Simulation summary

crystal & space group & case & method & calculated band gap [eV] & experiment \\
\hline
rhombohedral YCrF6 & R-3, No. 148 & -4.5% (0001) biaxial strain & PBE0 & 6.63 & - \\
cubic Tl3VSe4 & I-43m, No. 217 & +3% (111) biaxial strain & HSE06 hybrid DFT & 2.29 & - \\
tetragonal TiGaAl & P4/nmm, No. 129 & - & r²SCAN-L & 0.00 & - \\
Ga2SbTe3Se & Cm & - & r2SCAN meta-GGA & 0.00 & - \\
triclinic LuMoO4Cl & P-1, No. 2 & +2% (001) biaxial strain & optPBE-vdW & 2.70 & - \\
orthorhombic KBa2AsO5 & Immm, No. 71 & - & HSE06 hybrid DFT & 3.77 & - \\
monoclinic ThSe2Cl2 & C2/m, No. 12 & - & HSE06+D3(BJ) & 1.78 & - \\
trigonal Au3O & P-31m, No. 162 & - & DFT (PBEsol) & 0.00 & - \\
Ba2LaHfO6 & C2/m & - & r2SCAN meta-GGA & 0.00 & - \\
MgIn2SeSTe2 & P1 & - & HSE06 hybrid DFT & 1.92 & - \\
MgCdO2 & R3m & +3.6% biaxial strain in the (0001) plane & B1WC & 2.00 & - \\
MgAs4O8 & P-1 & - & DFT-LDA & 1.40 & - \\
monoclinic Ca2MnN2 & C2/m, No. 12 & - & B1WC & 1.15 & - \\
Ta6O & C2/m & - & HSE12s+SOC & 0.00 & - \\
tetragonal Hf3Ni2Cu & P4/mmm, No. 123 & - & optB86b-vdW & 0.00 & - \\
cubic TaAl3 & Pm-3m, No. 221 & - & r²SCAN+SOC & 0.00 & TaAl3 (I4/mmm): band gap 0 eV (metallic, no gap) \\
rhombohedral ordered Sr1.75Ca0.25P & R3m, No. 160 & - & r2SCAN meta-GGA & 0.00 & - \\
V2GeSi3 & Amm2 & on the lattice of W2GeSi3 & HISS & 0.00 & - \\
cubic WMoPtAl & F-43m, No. 216 & - & DFT (PBEsol) & 0.00 & - \\
delafossite CuGaO2 & R-3m & +1.6% uniaxial strain along [0001] & HSE06 hybrid DFT & 2.34 & unstrained CuGaO2 (R-3m): band gap 2.55 eV (powder, optical absorption) \\
orthorhombic ZrVNiSi3 & Amm2, No. 38 & - & HSEsol & 0.00 & - \\
TaTi3C4 & Cmmm & - & HISS & 0.00 & - \\
tetragonal Ti4RuPd & P4/mmm, No. 123 & - & BEEF-vdW & 0.00 & - \\
tetragonal TaNbCo4Al6 & I4/mmm, No. 139 & +1% (100) biaxial strain & r2SCAN meta-GGA & 0.00 & - \\
monoclinic Ba2SnGeO6 & P21, No. 4 & - & HSE06 hybrid DFT & 4.41 & - \\
hexagonal HfTi2 & P-62m, No. 189 & - & HISS & 0.00 & - \\
tetragonal BaCaSbF & P4/nmm, No. 129 & using the BaCaAsF cell parameters & HSE06 hybrid DFT & 1.62 & - \\
trigonal InGa7Se6S2 & P3m1, No. 156 & P = 0.5 GPa & HSE06+D3(BJ) & 1.79 & - \\
Rh3NiGa2 & P2/m & on the lattice of Rh3PtGa2 & HISS & 0.00 & - \\
ZnGeN2 & I-42d & - & BEEF-vdW & 1.48 & ZnGeN2 (Pna21): band gap 3.4 eV (vapor-liquid-solid grown, photoluminescence) \\
tetragonal BaCaW2O8 & I-4, No. 82 & - & mTASK & 5.67 & - \\
GeSe2 & I-42d & - & DD-r²SCANH & 2.86 & GeSe2 (amorphous): optical gap 2.24 eV (298 K, approximate) \\